TaP in I41md, +3.38% shear strain between [100] and [001] by DFT-PBE (remark: without LO-TO splitting) → highest Γ-point phonon frequency 403 cm^-1; vs observed: unstrained TaP (I41md): highest zone-centre phonon = 411 cm⁻¹ (single crystal, Raman at room temperature)
rock salt SrTe, ε = +2.4% along [001], all other strain components zero by DFT-PBE (remark: without LO-TO splitting) → highest Γ-point phonon frequency 112 cm^-1
FScSe$_3$Zn$_2$ in P$\bar{6}$m2, no. 187, pressure: 4 GPa by DFT-PBEsol → volume 16.4 Å³ per atom
MoS$_4$Se$_2$W$_2$, two-dimensional (2D) nanosheet, isotropic in-plane strain of -3% by PET-OMat-S (machine-learned potential) → strain-induced change in total energy 26.15 meV per atom, average in-plane stress (tensile positive) -4.941 N/m
Cu2Cl3 in R-3c by DFT-PBEsol → magnetic moment per atom 0.20 Bohr magnetons per atom
YScInN3 in C2/m, at 4 GPa by GLLB-SC → electron effective mass m* 0.50 m_0
O$_6$RuSr$_2$Ti in I4/m, no. 87, (001)-plane biaxial strain: +0.8% by MACE-MPA-0 (machine-learned potential) → strain-induced change in total energy 1.155 meV per atom, mean biaxial stress (tension positive) 1.841 GPa
PdTe$_2$ in P6$_3$/mmc, no. 194 by rev-vdW-DF2 → theoretical bandgap 0.00 eV; vs observed: PdTe2 (C6, P-3m1): band gap = 0 eV (a metal, no gap)